DFT results

Crystal	Space group	System	measured	Theory	Result
Fe₂Mn₅H₁₃	P-31c	-	-	r2SCAN+DMFT at 600 K with a fixed double counting, paramagnetic, with an assumed rate for phonons	DMFT resistivity at 600 K 907 μΩ cm; S(600 K) from paramagnetic DMFT -119 μV K⁻¹
ZnGa5Ge2N8	P-42m	-	-	r2SCAN meta-GGA	bulk modulus B 174 GPa
Nb₂Ti₂LaLi₃O₁₂	R3	-	-	HSE06 hybrid DFT	ΔEf -2.9 eV per atom
WHg₃O₄	C2/c	temperature: 600, bands: hse06, carriers: holes, doping: 19	-	strained cells' stresses (r2SCAN+U)	longitudinal elastic constant supplied to AMSET 58 GPa
CoPaGe	F-43m	(100)-oriented surface, no spin	-	r2SCAN meta-GGA	work function φ 3.5 eV
RbSrAsO3	P213	-	-	DFT (PBEsol)	theoretical electronic band gap 4.1 eV
Cs₂Si₂Te₅	P2₁3	(111)-oriented surface	-	r2SCAN+rVV10	surface energy σ 0.2 J m-2
AlLiSi₇As₂	P-3m1	-	-	r2SCAN meta-GGA	magnetic moment 0.0 μB/atom
Hf₄N₃	I-43m	-	-	r2SCAN meta-GGA	largest atomic magnetic moment 0.04 μB; magnetization 0.03 T; absolute value of the spin polarization at EF 17 %
BeZnS₂	I-42d	temperature: 300	-	Boltzmann equation in the hybrid HSE06	direction-averaged lattice thermal conductivity κ_lat at 300 K from the HSE06 phonon BTE 21.16 W/m·K; HSE06 lattice thermal conductivity along the least conductive direction at 300 K 20.9 W/m·K; ratio of maximum to minimum directional lattice thermal conductivity at 300 K from the Boltzmann transport equation with HSE06 1.02; mean frequency-normalised phonon linewidth at 300 K from HSE06 Boltzmann transport 0.64 %; coherence (tunnelling) conductivity normalised to total κL at 300 K (HSE06 + BTE) 0.58 %
IrRhSb₂Se₂	P2₁	-	-	Meep, on r2SCAN with the gap of HSE06	WGP ER (λ = 365 nm) 56.0 dB; wire-grid polarizer transmittance at 365 nm 59 %
Cs₄Ba₃BiC₄O₁₂SeF₃	P-6m2	(10-10)-oriented surface	-	r2SCAN+rVV10	surface energy σ 0.4 J m-2
Sr₂Cs₆Si₂S₈IBr	P2₁	-	-	r2SCAN meta-GGA	magnetic moment 0.0 μB/atom
Nb₂TiAs₂Te₂	P-3m1	-	-	r2SCAN+rVV10	density ρ 6.99 g/cc; E_hull (compound itself excluded from the hull) 70 meV atom⁻¹; cohesive energy per atom 4.96 eV per atom; density of states at the Fermi energy 0.50 per eV per atom
RuVO4	I41md	-	-	r2SCAN meta-GGA	magnetic moment 0.2 μB/atom
HfIn₂CdN₄	I-42m	-	-	r2SCAN meta-GGA	ΔEf -0.5 eV per atom
monoclinic FeNbO4	P2/c	-	-	HSE06, on the structure from r2SCAN+U, of the electrons alone, at long wavelengths	birefringence Δn 0.152; refractive index n 2.368
TiMgCs₂Si₂	P-4m2	(001)-oriented surface	-	r2SCAN meta-GGA	valence band maximum below the vacuum level 0.8 eV
(C₂H₆)(CH₄)(HCl)₂(PClF₂)	P1	(10-1)-oriented surface	-	r2SCAN+rVV10	surface energy σ 0.1 J m-2
HfPd₂S₆	R-3m	-	-	r2SCAN+rVV10	atomic volume 20 Å³ per atom
Ag₂GeS₃	Cmc2₁	-	formation enthalpy -198 kJ/mol (298 K, EMF)	r2SCAN meta-GGA	ΔEf -0.3 eV per atom
Ga₂ZnGeAs₄	I-42m	-	-	r2SCAN meta-GGA	shear modulus μ 46 GPa; Young's modulus (Y) 113 GPa
MgHBr	R-3m	(0001)-oriented surface	-	r2SCAN+rVV10	valence band maximum below the vacuum level 5.9 eV
RuTeSe	Pca2₁	-	-	optB86b-vdW	density ρ 8.52 g/cc; E_hull (compound itself excluded from the hull) 16 meV atom⁻¹
PtSnS4	P-3m1	(10-16) surface	-	r2SCAN+rVV10	surface energy σ 0.6 J m-2
Ni₂Na₄Si₂₃	P4₂/mmc	-	-	HSE06 hybrid DFT	density ρ 2.65 g/cc; E_hull (compound itself excluded from the hull) 67 meV atom⁻¹
VNa₃OS₃	Cmc2₁	temperature: 300	-	r2SCAN meta-GGA	largest principal value of the r2SCAN BTE lattice thermal conductivity tensor at 300 K 1.62 W/m·K; average LTC at 300 K excluding isotope scattering, from r2SCAN Boltzmann transport calculations 1.41 W/m·K; relative weight of four-phonon processes in the scattering of heat-conducting phonons at 300 K (r2SCAN Boltzmann transport) 19.8 %; phonon mean free path at 50% cumulative lattice thermal conductivity at 300 K (BTE, r2SCAN) 13.8 nm; lattice thermal conductivity along the a axis at 300 K from the Boltzmann transport equation with r2SCAN 1.34 W/m·K; κL along b at 300 K (r2SCAN, phonon BTE) 1.23 W/m·K
Pd₂Ba₂CsSi₁₅	I-4	-	-	r2SCAN meta-GGA	atomic volume 21 Å³ per atom
CsDyCdSe3	Cmcm	-	volume 31.00 Å³/atom (153 K, diffraction)	r2SCAN+rVV10	atomic volume 31 Å³ per atom
Fe₄Ba₂OS₅	P2₁	-	-	r2SCAN with the gap of HSE06, with independent particles	k_film(193 nm) 1.15; film RI at 193 nm 2.21
WZr₂C₃	P-3m1	-	-	r2SCAN meta-GGA	density ρ 9.29 g/cc; E_hull (compound itself excluded from the hull) 82 meV atom⁻¹; cohesive energy per atom 7.67 eV per atom; density of states at the Fermi energy 0.24 per eV per atom
Ta3WNi4B4	Pm	gap: HSE06, wavelength: 193, period: 100, width: 30, height: 150	-	r2SCAN, with independent particles	film RI at 193 nm 2.11; k_film(193 nm) 2.17